monoclinic Sc3LaAs4Se4 [Pm] (biaxial ε_∥ = +1.5%, (010) plane) was studied in GW (G0W0 from r2SCAN), where its calculated band gap equals 0.41 eV.
FeBr3 [R-3] (at 2 GPa) was studied in LAK, where its calculated band gap equals 1.17 eV.
triclinic C9H5N [P-1] (biaxial ε_∥ = +3%, (010) plane) was studied in HSE06+D3(BJ) (remark: doubtful: the cell may not be fully relaxed), where its calculated band gap equals 3.80 eV.
Within PBE0, Y4HfTi3O14 [R-3m] is found to have a calculated band gap of 5.33 eV.
Within PBEsol, tetragonal Sn2Fe [I4/mcm] (biaxial ε_∥ = -2.4%, (001) plane) is found to have a calculated band gap of 0.00 eV.
PtNb2Se6 [C2/m] (+0.8% biaxial strain in the (010) plane) was studied in r2SCAN+D3(BJ), where its calculated band gap equals 0.00 eV.
trigonal Sc2YS3 [P-3m1] was studied in HSE06, where its calculated band gap equals 0.00 eV.
orthorhombic Hf3Pb2CaO9 [Cmmm] (at 3 GPa) was studied in GW (G0W0 from PBE), where its calculated band gap equals 3.48 eV.
Within BEEF-vdW, hexagonal MnCsBr3 [P6_3/mmc] (biaxial ε_∥ = +2%, (0001) plane) (remark: not the ground state) is found to have a calculated band gap of 1.58 eV.
orthorhombic PtSiS [Pca2_1] was studied in M06-HF, where its calculated band gap equals 5.89 eV.
rhombohedral LaLiO2 [R-3m] was studied in HSE06, where its calculated band gap equals 5.45 eV.
trigonal AgRuF6 [P-31c] was studied in B1WC, where its calculated band gap equals 2.50 eV.
Within RS-DDH, tetragonal CdZnTe2 [P-4m2] (uniaxial strain ∥ [110]: +1.5%) is found to have a calculated band gap of 1.53 eV.
orthorhombic PbSi2Ge3 [C222] was studied in HSE06, where its calculated band gap equals 0.39 eV.
hexagonal ZnZr6Sb2 [P-62m] was studied in r2SCAN, where its calculated band gap equals 0.00 eV.
Within HSE06, cubic AlFe [Pm-3m] (+1.6% biaxial strain parallel to (111), zero out-of-plane strain) is found to have a calculated band gap of 0.00 eV. In experiments on unstrained AlFe (Pm-3m), the band gap is 0 eV (metallic, no gap).